When AuPtZn (space group I4mm) is calculated with HSE06, the computed band gap E<sub>g</sub> is 0.0 eV.

We ran PBEsol+DMFT on half-Heusler NbRuSb and found that its computed band gap E<sub>g</sub> is 0.4 eV.

We ran GW (G0W0 from r²SCAN) on As<sub>2</sub>GeKRb (space group Ima2) and found that its computed band gap E<sub>g</sub> is 2.0 eV.

When bismuth(III) fluoride (space group Cmcm) is calculated with PBEsol, the computed band gap E<sub>g</sub> is 4.7 eV.

We ran r2SCAN on Ni4Zn3Al (space group I4/mmm) and found that its computed band gap E<sub>g</sub> is 0.0 eV.

When C<sub>2</sub>Ga<sub>2</sub>Mo<sub>3</sub>V (space group P3m1) is calculated with r2SCAN, the computed band gap E<sub>g</sub> is 0.0 eV.

We ran B1WC on Ga5AlP4Sb2 (space group Pmm2) (+1.5% biaxial strain in the (001) plane) and found that its computed band gap E<sub>g</sub> is 1.1 eV.

When Y2ScInN4 (space group P4/mmm) (-1.5% biaxial strain in the (001) plane) is calculated with HSE06, the computed band gap E<sub>g</sub> is 0.9 eV.

We ran LDA on As<sub>2</sub>BaPd (space group Cmcm) and found that its computed band gap E<sub>g</sub> is 0.0 eV.

When CdClTl (space group P4/nmm) is calculated with HSE12, the computed band gap E<sub>g</sub> is 0.0 eV.

When ordered Cd<sub>0.5</sub>Zn<sub>0.5</sub>S (space group Pmn2<sub>1</sub>) is calculated with DD-RSH-CAM, the computed band gap E<sub>g</sub> is 3.1 eV.

We ran AM05 on Ta2GaC MAX phase (space group P63/mmc) (+1.2% biaxial strain in the (0001) plane) and found that its computed band gap E<sub>g</sub> is 0.0 eV.

We ran HISS on AlBaMgSn<sub>2</sub> (space group I-4m2) (+1.5% shear strain between [001] and [100]) and found that its computed band gap E<sub>g</sub> is 0.0 eV.

Experiment gives FeSe2 (Pnnm) a band gap of 0.9 eV. When ferroselite (iron diselenide) is calculated with LDA, the computed band gap E<sub>g</sub> is 0.2 eV.

We ran OFR2 on InPt<sub>2</sub>W (space group P4/mmm) and found that its computed band gap E<sub>g</sub> is 0.0 eV.

As measured, unstrained AgAlSe2 (I-42d) has a band gap of 2.55 eV. When silver aluminium diselenide (space group P3m1) (+0.75% uniaxial strain along [1-100]) is calculated with PBEsol, the computed band gap E<sub>g</sub> is 0.9 eV.

When CaAgCdSi2 (space group I-4m2) is calculated with r2SCAN, the computed band gap E<sub>g</sub> is 0.0 eV.

When HfO2 (phase not stated) is measured, the band gap is 5.6 eV (approximate, gate dielectric). When ferroelectric orthorhombic hafnium(IV) oxide (+2% biaxial strain in the (100) plane, other dimensions held) is calculated with HSE06, the computed band gap E<sub>g</sub> is 6.0 eV.

We ran vdW-DF-cx on Bi<sub>2</sub>LaLi (space group P4/nmm) and found that its computed band gap E<sub>g</sub> is 0.0 eV.

When Ca<sub>2</sub>LiOSb (space group P4/mmm) is calculated with CAM-B3LYP, the computed band gap E<sub>g</sub> is 3.6 eV.

We ran rVV10 on ClSV (space group C2/m) and found that its computed band gap E<sub>g</sub> is 0.0 eV.

When aluminium monosulfide (space group R-3m) (on the lattice of GaS) is calculated with N12-SX, the computed band gap E<sub>g</sub> is 2.0 eV.

We ran PBEsol+D3(BJ) on BiInO<sub>4</sub> (space group P2/c) (+3% biaxial strain in the (001) plane, other dimensions held) and found that its computed band gap E<sub>g</sub> is 0.0 eV.

We ran LDA (VWN) on Mo2CSi (space group P63/mmc) (on the lattice of Ti2CSi) and found that its computed band gap E<sub>g</sub> is 0.0 eV.